Within PET-OMat-S (machine-learned potential), EuZn2SiGe [#63] is found to have an E_f of -0.40 eV/atom. Within r2SCAN meta-GGA, Ca2PbO4 [Fmmm] is found to have a theoretical bandgap of 1.92 eV. As measured, Ca2PbO4 (orthorhombic, Pbam) has a band gap of 2.94 eV (powder). Within DFT (PBEsol), Hf6InGaN [P3m1] is found to have an electronic density of states near the Fermi level (within about 0.4 eV) of 0.835 states/eV per atom, a Hf6In2N–Hf6Ga2N mixing energy (P-3m1 endmembers as reference) of 9.214 meV atom⁻¹ and a largest normal-mode wavenumber at the simulation cell's Brillouin-zone center of 506.1 cm⁻¹. Within MACE-MPA-0 (machine-learned potential), a (100) slab of manganese gallium germanide Mn2GaGe [#107] (5.4 Å thin film) is found to have a surface energy per unit area of 1.49 J/m2. Within rev-vdW-DF2, a (110) slab of titanium manganese cobalt germanide TiMnCoGe [#216] (4.1 Å thin film) (remark: doubtful) is found to have a theoretical bandgap of 0.00 eV. the scandium platinum silicide ScPt2Si [#63] was studied in rSCAN, where its theoretical bandgap equals 0.00 eV. A neutral Na antisite on the In site in sodium bismuth indium selenide Na2BiInSe4 [#10] (32-atom cell, μi = μi(pure element)) was studied in SevenNet-0 (machine-learned potential), where its formation energy E_f equals -0.17 eV. CsTiSeS2 [#2] was studied in AM05, where its average electron effective mass equals 1.30 m0. Within r2SCAN meta-GGA, Rh substituting for Ti in C54 TiSi2 (6.25% Rh-doped) is found to have an electronic density of states near the Fermi level (within about 0.4 eV) of 0.318 states/eV per atom. Within AM05, a neutral Pd antisite on the In site in intermetallic YPd9In2 [#123] (supercell of 24 atoms) is found to have an electronic density of states near the Fermi level (within about 0.4 eV) of 0.883 states/eV per atom. Ir4Pt2Al3Co3 [I4/mmm] was studied in DFT (PBEsol), where its E_f equals -0.41 eV/atom. Within DFT (PBEsol), Ca2H3F [#26] is found to have a V/N of 11.9 A^3/atom. intermetallic ScW(100) surface [#129] (11.2 Å thin film) was studied in r2SCAN+SOC (remark: doubtful: it includes the strain energy of another functional's geometry), where its surface energy per unit area equals 2.31 J/m2. the nickel silicide Ni3Si [#221] was studied in SCAN+rVV10 (remark: doubtful: it includes the strain energy of another functional's geometry), where its E_f equals -0.48 eV/atom. Experimentally, it has a formation enthalpy of -149 kJ/mol (298 K). A neutral Ca-site vacancy (site 2 of 2) in intermetallic Sr2Ca2Au [#12] (supercell of 30 atoms) was studied in DFT (PBEsol) (remark: doubtful: a label or description may not fit the structure that was computed), where its electronic density of states near the Fermi level (within about 0.4 eV) equals 1.012 states/eV per atom. Mn substituting for Pd (12-fold site) in Pd5AgSe [P4/mmm] (1 in 20) was studied in r2SCAN+rVV10, where its electronic density of states near the Fermi level (within about 0.4 eV) equals 0.458 states/eV per atom, its spin polarisation in the vicinity of the Fermi level equals -4.45 %, its M_tot per cell equals 4.865 μ_B and its largest local magnetic moment (spin contribution) equals 4.388 μ_B. Fe substituting for Sn in SnS2 [I41/amd] (1 in 8) was studied in DFT (PBEsol), where its unit cell dimension a equals 7.263 angstrom, its unit cell dimension c equals 10.23 angstrom, its average bond length at the dopant site (6 nearest neighbors) equals 2.297 angstrom and its change in average atomic volume equals -2.965 %. Ge substituting for Bi (site 1 of 2) in KNaMg2Bi2 [P4mm] (1 in 8) was studied in r2SCAN meta-GGA, where its unit cell dimension a equals 4.754 angstrom, its unit cell dimension c equals 8.204 angstrom, its average bond length at the dopant site (4 nearest neighbors) equals 2.780 angstrom and its change in average atomic volume equals -2.047 %. Hf substituting for Bi in bismuth aluminum fluoride BiAlF6 [#148] (1 in every 4 substituted) was studied in AM05, where its theoretical widest DOS gap near the Fermi level EF equals 5.031 eV and its theoretical E_LUMO − E_HOMO equals 0.000 eV. Within r2SCAN+D3(BJ), a sheet of ScSeCl [Pmmn] (2 layers) is found to have a cleavage energy of 0.27 J/m2. Within HSE06 hybrid DFT, WSi2C3 [#44] is found to have a theoretical bandgap of 0.00 eV. Within HSE06 hybrid DFT, a (101) slab of scandium germanide Sc2Ge [#129] (10.6 Å thin film) is found to have an electronic density of states near the Fermi level (within about 0.2 eV) of 0.680 states/eV per atom. Within r2SCAN meta-GGA, intermetallic La4YIn5(110) surface [#123] (5.4 Å thin film) is found to have an electronic density of states near the Fermi level (within about 0.2 eV) of 0.850 states/eV per atom. Within DFT (PBEsol), a neutral Si vacancy in CeRuSiH [P4/nmm] (32-atom cell, from the pure elements) is found to have a formation energy E_f of 4.17 eV. β-W(110) surface (4.4 Å thin film) was studied in HSE06 hybrid DFT (remark: doubtful: it includes the strain energy of another functional's geometry), where its surface energy per unit area equals 3.93 J/m2. As measured, W (Im-3m) has a mean surface energy of 2.8 J/m² (crystal-vapor). A (100) slab of zirconium nickel silicide ZrNiSi [#44] (5.9 Å thin film) was studied in r2SCAN meta-GGA, where its average nearest-neighbor distance equals 2.423 angstrom, its film thickness measured between the outermost atomic centers equals 4.099 angstrom and its smallest interatomic separation equals 2.238 angstrom. the cadmium mercury telluride CdHg4Te5 [#44] was studied in PET-MAD-S 1.6 (machine-learned potential), where its V/N equals 35.5 A^3/atom. Within MACE-MPA-0 (machine-learned potential), In2VFCl4 [#123] is found to have a V/N of 27.9 A^3/atom. Within HSEsol, the (010) surface of Ag2SnSe3 [Cmc21] (7.3 Å film) is found to have a theoretical lowest direct bandgap of 1.605 eV. Within r2SCAN+rVV10, Ti5CN4(110) surface [#139] (8.4 Å thin film) is found to have an electronic density of states near the Fermi level (within about 0.2 eV) of 0.388 states/eV per atom. Within r2SCAN meta-GGA, the cadmium selenide CdSe [#59] is found to have an E_f of -0.68 eV/atom. Experimentally, CdSe (hexagonal, P63mc) has a formation enthalpy of -144.8 kJ/mol (298 K). Sb substituting for Te (next to 3 Ba, 2 Ca and 1 Sr) in barium strontium calcium telluride Ba2SrCaTe4 [#10] (1 in every 16 substituted) was studied in r2SCAN+rVV10, where its substitution energy equals 2.59 eV.